{"formula": "tetragonal Al4P2AsSb", "sg": "P-42m, no. 111", "xc": "DFT-PBEsol", "remark": "without LO-TO splitting", "highest optical phonon frequency at Γ [1/cm]": 395}
{"formula": "NbSSe", "case": "ultrathin sheet, -0.75% biaxial strain in its plane", "xc": "PET-OMAD-S (machine-learned potential)", "remark": "without LO-TO splitting", "highest optical phonon frequency at Γ [1/cm]": 363}
{"formula": "trigonal Al4TeSeS2", "sg": "P3m1, no. 156", "case": "at 6 GPa", "xc": "r2SCAN+D3(BJ)", "remark": "without LO-TO splitting", "highest optical phonon frequency at Γ [1/cm]": 506}
{"formula": "cubic Pb4TeSe3", "sg": "Pm-3m, no. 221", "xc": "DFT-PBEsol", "remark": "without LO-TO splitting", "highest optical phonon frequency at Γ [1/cm]": 105}
{"formula": "Al3P2As", "sg": "Cc", "xc": "MACE-MPA-0+D3(BJ) (machine-learned potential)", "remark": "without LO-TO splitting", "highest optical phonon frequency at Γ [1/cm]": 426}
{"formula": "tetragonal GeSi2", "sg": "I-4m2, no. 119", "xc": "DFT-PBEsol", "remark": "without LO-TO splitting", "highest optical phonon frequency at Γ [1/cm]": 478}
{"formula": "CsCl-type NiAl", "xc": "DFT-PBEsol", "remark": "without LO-TO splitting", "highest optical phonon frequency at Γ [1/cm]": 303}
{"formula": "cubic LaB6", "sg": "Pm-3m, no. 221", "observed": "highest zone-centre phonon 1234 cm⁻¹ (powder, Raman scattering)", "xc": "DFT (LDA)", "remark": "without LO-TO splitting", "highest optical phonon frequency at Γ [1/cm]": 1291}
{"formula": "trigonal AlGaAs2", "sg": "P3m1, no. 156", "case": "on the lattice of AlGaP2", "xc": "DFT-PBE", "remark": "without LO-TO splitting", "highest optical phonon frequency at Γ [1/cm]": 411}
{"formula": "hcp Au", "sg": "P63/mmc, no. 194", "xc": "DFT-PBEsol", "remark": "without LO-TO splitting", "highest optical phonon frequency at Γ [1/cm]": 149}
{"formula": "orthorhombic NaTaO3", "sg": "Pnma, no. 62", "case": "+2% uniaxial strain along [001], other dimensions held", "xc": "DFT-PBE", "remark": "without LO-TO splitting", "highest optical phonon frequency at Γ [1/cm]": 907}
{"formula": "cubic SnSi3C4", "sg": "P-43m, no. 215", "case": "-3.6% uniaxial strain along [111]", "xc": "DFT-PBEsol", "remark": "without LO-TO splitting", "highest optical phonon frequency at Γ [1/cm]": 809}
{"formula": "rhombohedral YBiTeSe", "sg": "R3m, no. 160", "xc": "SevenNet-l3i5 (machine-learned potential)", "remark": "without LO-TO splitting", "highest optical phonon frequency at Γ [1/cm]": 151}
{"formula": "WSSe", "case": "sheet, +2.4% biaxial strain in its plane", "xc": "PET-OMAD-S (machine-learned potential)", "remark": "without LO-TO splitting", "highest optical phonon frequency at Γ [1/cm]": 403}
{"formula": "K2BiSbS4", "sg": "C2/m", "xc": "PET-OMat-S (machine-learned potential)", "remark": "without LO-TO splitting", "highest optical phonon frequency at Γ [1/cm]": 246}
{"formula": "rhombohedral Hg2SeTe", "sg": "R3m, no. 160", "xc": "DFT-PBEsol", "remark": "without LO-TO splitting", "highest optical phonon frequency at Γ [1/cm]": 160}